Pd2B (Pnnm): calculated and measured properties

### Density
| source | value | notes |
|---|---|---|
| r2SCAN+rVV10 | 9.87 g/cm³ | calculated |
| DFT-PBEsol | 9.98 g/cm³ | calculated |
| DFT-PBE | 9.59 g/cm³ | calculated |
| DFT-r2SCAN | 9.76 g/cm³ | calculated |
| expt. | 9.93 g/cm³ | anti-CaCl2 type, calculated from lattice constants, X-ray |

### Volume
| source | value | notes |
|---|---|---|
| vdW-DF-cx | 12.56 Å³/atom | calculated |
| mBEEF | 12.5 Å³/atom | calculated |
| PET-OMat-S (machine-learned potential) | 12.95 Å³/atom | calculated |
| BEEF-vdW | 13.12 Å³/atom | calculated |
| DFT-r2SCAN | 12.69 Å³/atom | calculated |
| DFT-PBEsol | 12.41 Å³/atom | calculated |
| HSEsol | 12.24 Å³/atom | calculated |
| optPBE-vdW | 13.07 Å³/atom | calculated |
| BLYP | 13.67 Å³/atom | calculated |
| MACE-MPA-0 (machine-learned potential) | 13.1 Å³/atom | calculated |
| DFT-HSE06 | 12.56 Å³/atom | calculated |
| r2SCAN+SOC | 12.69 Å³/atom | calculated |
| DFT-PBE | 12.91 Å³/atom | calculated |
| optB88-vdW | 12.98 Å³/atom | calculated |
| expt. | 12.47 Å³/atom | diffraction |